First-principles data

Task: estimate the MACE-MPA-0 (machine-learned potential) result for Co2NiRu (space group No. 123) (under 6 GPa pressure).
Answer: volume 12 Å³ per atom

Q: What does PBE give for NbAgLi2O4 (space group No. 187) (remark: doubtful: it includes the strain energy of another functional's geometry)?
A: The formation energy is -1.6 eV per atom.

Task: estimate the PBEsol result for SiO2 (space group No. 56) (+1.6% biaxial strain parallel to (100)).
Answer: longest distance from Si to its first shell of neighbours 1.630 Å and strain normal to the (100) plane -1.479 %

Task: estimate the PBE0 result for AlGaB2N4 (space group No. 8).
Answer: calculated band gap 6.1 eV

Task: estimate the MACE-MPA-0 (machine-learned potential) result for Cd2AsCl (space group No. 156) (-1% [0001] uniaxial strain) (remark: doubtful: it relaxed to a cell whose proportions differ from the given one's by over 8%; without LO-TO splitting).
Answer: highest zone-center phonon 206 cm⁻¹

Task: estimate the PBE+D3(BJ) result for AgAlH4 (space group I41/a) (on the lattice of NaAlH4).
Answer: calculated band gap 1.1 eV

Task: estimate the PET-OMAD-S (machine-learned potential) result for AlTa3C2 MAX phase.
Answer: formation energy -0.6 eV per atom

Q: What does LDA give for GaP (space group P63/mmc) (remark: without LO-TO splitting)?
A: The highest zone-center phonon is 468 cm⁻¹.
Experimentally, GaP (F-43m) has a highest zone-centre phonon of 366 cm⁻¹ (300 K, infrared reflectivity).

Task: estimate the LDA result for ZrCaSb2 (space group No. 166).
Answer: density of states within about 0.2 eV of the Fermi level 0.246 states/eV per atom and mean Fermi velocity 6.257 10⁵ m/s

Task: estimate the revPBE+D3(BJ) result for ordered Ga0.8Al0.2P (space group No. 44) (-2.4% biaxial strain parallel to (001)) (remark: doubtful: differences from other cells or methods may come from unequal k-meshes, smearings or other settings).
Answer: electron effective mass 0.32 electron masses

Task: estimate the PET-OMAD-S (machine-learned potential) result for InGaSSe (space group P3m1) (remark: doubtful: it includes the strain energy of another functional's geometry).
Answer: formation energy -0.5 eV per atom

Task: estimate the PW91 result for Hf2P (space group P-62m).
Answer: density of states within about 0.2 eV of the Fermi level 0.668 states/eV per atom

Q: What does optB88-vdW give for HfZrTiN3 (space group P3m1) (+2.4% biaxial strain in the (0001) plane)?
A: The density of states within about 0.2 eV of the Fermi level is 0.369 states/eV per atom.

Q: What does PBEsol give for Pt2PdFe (space group No. 47)?
A: The magnetic moment is 0.0 μB per atom.

Q: What does SevenNet-0 (machine-learned potential) give for orthorhombic InLaO3?
A: The formation energy is -2.6 eV per atom.

Task: estimate the PBEsol result for CuAlCr4S8 (space group F-43m) (at 9 GPa).
Answer: largest spin moment on one atom 3.199 μB
Measurements on CuAlCr4S8 (F-43m) at ambient pressure find an ordered moment of 2.2 μB (for Cr, 2 K, powder neutron diffraction).

Q: What does MACE-MPA-0 (machine-learned potential) give for Pt2TiLi (space group No. 225)?
A: The formation energy is -0.8 eV per atom.

Task: estimate the r2SCAN result for FeSi-type RuSi (space group No. 198).
Answer: bulk modulus 222 GPa

Task: estimate the HSE06 result for GeTiO3 (space group Pm-3m).
Answer: calculated band gap 3.2 eV

Task: estimate the PET-OMat-S (machine-learned potential) result for Nb2CGe MAX phase (space group No. 194).
Answer: formation energy -0.6 eV per atom

Q: What does PBEsol give for NbMnSi2 (space group Pmn21)?
A: The density of states within about 0.2 eV of the Fermi level is 0.571 states/eV per atom, the spin polarisation near the Fermi level is 0.86 % and the largest spin moment on one atom is 1.218 μB.

Task: estimate the PBEsol result for AuCsO (space group No. 63) (remark: doubtful).
Answer: hole mass (harmonic mean over directions) 0.738 m_e

Q: What does PW91 give for MgZnO2 (space group Cm) (+4.5% uniaxial strain along [001]) (remark: doubtful: it includes the strain energy of another functional's geometry)?
A: The energy relative to the unstrained cell is 8.698 meV/atom.

Q: What does PBEsol give for double perovskite Ba2FeMoO6 (space group Fm-3m)?
A: The calculated band gap is 0.0 eV.

Q: What does PBEsol give for Hf2ZrGeO8 (space group P2/m) (-1.5% biaxial strain in the (001) plane)?
A: The electron effective mass is 0.54 electron masses.

Q: What does PW91 give for HfSnO4 (space group No. 30)?
A: The calculated band gap is 3.1 eV.

Q: What does PBE give for γ-ZrH (space group P42/mmc)?
A: The volume is 13 Å³ per atom.
Measurements on ZrH (P42/mmc) find a volume of 13.01 Å³/atom (diffraction).

Q: What does LDA give for GeIn2Te4 (space group R-3m)?
A: The density of states within about 0.2 eV of the Fermi level is 0.529 states/eV per atom.

Q: What does PBE+U give for NiHg3KF9 (space group No. 188)?
A: The largest spin moment on one atom is 1.840 μB.

Task: estimate the PBE result for InTe (space group No. 140).
Answer: volume 34 Å³ per atom
Experiment gives InTe (Fm-3m) a volume of 29.22 Å³/atom (diffraction).

Task: estimate the PBE result for a two-dimensional crystal of Al2ZnSe4 (in the unit cell of ZnAl2S4).
Answer: lowest optical phonon at the zone centre (negative if imaginary) 28.29 cm⁻¹

Task: estimate the optB88-vdW result for RhMnB2P2 (space group No. 6) (remark: doubtful: it includes the strain energy of another functional's geometry).
Answer: formation energy -0.1 eV per atom